compound & symmetry & case & measured & theory & remark & result \\
\hline
TaNbVN3 & Pm, monoclinic & +2.4% biaxial strain in the (100) plane & - & PBE & - & volume 10.6 Å³ per atom \\
HfTa2ZrSi4 & Pmm2 & -1% biaxial strain in the (001) plane & - & PET-OMat-S (machine-learned potential) & - & volume 17.1 Å³ per atom \\
CoAuSn8 & C222 & - & - & PBEsol & - & bulk modulus 68 GPa \\
Sr2MgReS6 & Fm-3m, cubic & - & - & PBE & - & density of states within about 0.2 eV of the Fermi level 0.682 states/eV per atom \\
CdHgZnTe3 & Imm2, orthorhombic & - & - & revTPSS & - & mean electron effective mass 0.05 electron masses \\
AuMg3 & P-6m2, hexagonal & - & - & MACE-MPA-0 (machine-learned potential) & - & formation energy -0.19 eV per atom \\
La3Fe5HfO14 & P321, trigonal & - & - & r2SCAN & - & net magnetic moment 0.22 μB per atom \\
layered hexagonal AlN & - & - & AlN (F-43m): smallest direct gap 5.93 eV (film, spectroscopic ellipsometry) & AM05 & - & theoretical smallest direct gap 3.421 eV \\
Sn2CSiO8 & C2 & - & - & MACE-MPA-0+D3(BJ) (machine-learned potential) & doubtful: it relaxed to a cell whose proportions differ from the given one's by over 8% & bulk modulus 20 GPa \\
In3Au & Fm-3m, cubic & on the lattice of In3Ga & - & MS2 & - & density of states within about 0.2 eV of the Fermi level 0.413 states/eV per atom \\
tetragonal HfO2 & - & +2% biaxial strain in the (001) plane & unstrained HfO2 (P21/c): highest zone-centre phonon 773 cm⁻¹ (Raman scattering) & PET-OMat-S (machine-learned potential) & without LO-TO splitting & highest zone-center phonon frequency 623 cm⁻¹ \\
ferroelectric LiTaO3 & R3c, rhombohedral & -2.4% biaxial strain in the (0001) plane & - & PET-OMat-S (machine-learned potential) & - & energy relative to the unstrained cell 9.204 meV/atom; mean in-plane stress, positive in tension -5.807 GPa \\
NbMnSi & P-62m, hexagonal & - & - & PET-OMat-S (machine-learned potential) & - & formation energy -0.59 eV per atom \\
Co3Nb4O13 & R3m, rhombohedral & - & - & PBE+U & - & net magnetic moment 0.45 μB per atom \\
W2MoSe9 & Cmmm, orthorhombic & - & - & PET-OMAD-S (machine-learned potential) & - & shear modulus (Hill average) 24.55 GPa; Young's modulus (Hill average) 64.92 GPa; Poisson's ratio (Hill average) 0.322; longitudinal speed of sound in a polycrystal 4.252 km/s; transverse speed of sound in a polycrystal 2.179 km/s; elastic Debye temperature 230.3 K \\
CuO & Cmce & +1.2% biaxial strain in the (001) plane & unstrained CuO (C2/c): volume 10.11 Å³/atom (diffraction) & rev-vdW-DF2 & - & volume 10.5 Å³ per atom \\
Sr2N & R-3m, rhombohedral & +1% uniaxial strain along [0001] & - & r2SCAN & - & volume 30.2 Å³ per atom \\
CaNi5 & P6/mmm, hexagonal & on the lattice of CaZn5 & - & LDA & - & theoretical band gap 0.00 eV \\
WZrSe4 & - & freestanding sheet & - & HSE03 & - & theoretical band gap 0.00 eV \\
CsSe2O6 & Fd-3m & - & - & r2SCAN+D4 & - & volume 13.0 Å³ per atom \\
TlSe-type InTlTe2 & I4/mcm, tetragonal & - & - & WC & doubtful: it includes the strain energy of another functional's geometry & formation energy -0.34 eV per atom \\
Cu3Co & Fm-3m, cubic & - & - & PBEsol & not the ground state & net magnetic moment 0.34 μB per atom \\
ordered Ga0.75Al0.25Sb0.5As0.5 & P3m1, trigonal & - & - & PET-OMat-S (machine-learned potential) & - & bulk modulus 50 GPa \\
ScInAl2O6 & R3, rhombohedral & +2% biaxial strain in the (11-20) plane, other dimensions held & - & RPBE & - & theoretical smallest direct gap 3.064 eV \\
TiCrC2 & R-3m & -2.4% uniaxial strain along [0001] & - & PET-OMat-S (machine-learned potential) & without LO-TO splitting & highest zone-center phonon frequency 697 cm⁻¹ \\
rocksalt TiN & - & - & volume 9.51 Å³/atom (diffraction) & PBE & - & volume 9.6 Å³ per atom \\
GaBi & P4/mmm, tetragonal & - & - & PET-MAD-S 1.6 (machine-learned potential) & - & elastic constant C11 84.38 GPa; elastic constant C12 45.39 GPa; elastic constant C13 39.99 GPa; elastic constant C33 48.77 GPa; elastic constant C44 11.69 GPa \\
ZnSeO4 & Pnma & - & - & BLYP & - & theoretical band gap 1.52 eV \\
Nb3Cr2N5 & C2/m & - & - & MACE-MPA-0 (machine-learned potential) & - & volume 10.2 Å³ per atom \\
GeSi2O6 & C222 & - & - & mBJ & - & theoretical smallest direct gap 7.074 eV \\
ordered CdS0.5Se0.5 & P3m1, trigonal & - & - & Stillinger-Weber (force field) & - & elastic constant C44 33.44 GPa; Poisson's ratio (Hill average) 0.240; longitudinal speed of sound in a polycrystal 4.448 km/s; transverse speed of sound in a polycrystal 2.601 km/s; elastic Debye temperature 289.1 K \\
Ga2NP & P3m1 & on the lattice of Al2NP & - & PBE & - & lowest optical phonon at the zone centre (negative if imaginary) 86.20 cm⁻¹ \\